Simulation summary

[Boltzmann equation in r2SCAN+U+rVV10, with Mo's mass set to 300] VMoO₅ [P4/n], temperature: 300, mass of: Mo, mass: 300.0 (remark: without scattering by spins): κ_lat,b(300 K) from r²SCAN+U BTE calculations with the mass of one atomic species changed = 6.51 W m-1 K-1, phonon thermal conductivity in the c direction at 300 K from the BTE with r2SCAN+U force constants and an artificial mass for one element = 2.72 W m-1 K-1
[AMSET without the carriers' screening of phonons (r2SCAN's bands fitted to HSE06's, with spin-orbit coupling)] MgHg2Se3 [Imm2]: polar optical phonon (POP) fraction of intrinsic hole scattering at 600 K = 96 %, ratio of the maximum p-type power factor along the best axis to the worst-axis power factor at the same carrier concentration (AMSET, 600 K) = 2.0, (S²σ)_max for hole doping along the highest-PF axis (AMSET, T = 600 K) = 12.8 μW/(cm K²), AMSET electrical conductivity at 600 K for a hole concentration of 10¹⁹ cm⁻³ = 12 S/cm, μh (p = 10¹⁹ cm⁻³, 600 K, AMSET) = 7 cm2/V·s
[hybrid DFT (HSE06)] tetradymite-type Sb2Te2Se [R-3m] (remark: without spin-orbit coupling): theoretical band gap = 0.36 eV; vs experimental value: band gap 0.34 eV (296 K, optical transmission)
[r2SCAN+rVV10] SrPd₂Bi₂ [P2₁/m], (103)-oriented surface: specific surface energy = 0.82 J m-2
[DD-RSH-CAM with spin-orbit coupling] Cu₂CdSiTeSe₃ [Cm]: theoretical band gap = 1.66 eV
[Boltzmann equation in r2SCAN] Sr₂OsH₆ [Fm3̄m]: relative coherence contribution to the lattice thermal conductivity at 300 K (BTE, r2SCAN) = 1.12 %, κL anisotropy (max/min) at 300 K from the r²SCAN phonon BTE = 1.00, lattice contribution to the thermal conductivity along the least conducting axis at 300 K, calculated by solving the BTE with the r²SCAN functional = 13.80 W m-1 K-1, mode-averaged phonon linewidth normalized by frequency at 300 K with the r2SCAN meta-GGA = 2.3 %, isotropic average of the lattice thermal conductivity at 300 K at the r2SCAN level = 13.8 W m-1 K-1
[DFT (r2SCAN)] HoN [Fm-3m]: formation energy from the elements = -2.04 eV/atom; vs experimental value: formation enthalpy -356 kJ/mol (rock salt)
[r2SCAN+rVV10] ordered ZnSnAs₁.₅P₀.₅ [C2], (210)-oriented surface: specific surface energy = 0.88 J m-2